Calculated properties

r2SCAN gives Cs(O2)2Cl [I4/mmm] a B_0 of 8 GPa. Experiment gives Cs(O2)2Cl (Pnma) a bulk modulus of 15 GPa. r2SCAN predicts that CuNiMoO5 [C2/c] has a B_0 of 86 GPa. r2SCAN gives Ti5Si3 [I4/mcm] a B_0 of 150 GPa. In the lab, Ti5Si3 (P63/mcm) shows a bulk modulus of 140 GPa (single crystal, Hill average of elastic constants measured by resonance). r2SCAN predicts that Cr3S4 [I41/amd] has a B_0 of 77 GPa. r2SCAN+U predicts that TiTaO4 [I41md] has a B_0 of 225 GPa. r2SCAN+rVV10 predicts that rhombohedral graphite (carbon) [R-3m] (without spin polarization) has a B_0 of 164 GPa. In experiments on C (diamond, Fd-3m), the bulk modulus is 442 GPa (isothermal). r2SCAN+U+rVV10 predicts that CuFeGaRhO5 [Cmc21] has a B_0 of 167 GPa. r2SCAN+rVV10 gives BaCu2S2 [Pnma] a B_0 of 78 GPa. r2SCAN gives FeCoAs [F-43m] a B_0 of 167 GPa. r2SCAN predicts that Mg2NbN3 [C2/c] has a B_0 of 155 GPa. r2SCAN predicts that La4RuPt3 [Pmm2] has a B_0 of 84 GPa. r2SCAN+U gives KFe2OF5 [P4/mmm] a B_0 of 104 GPa.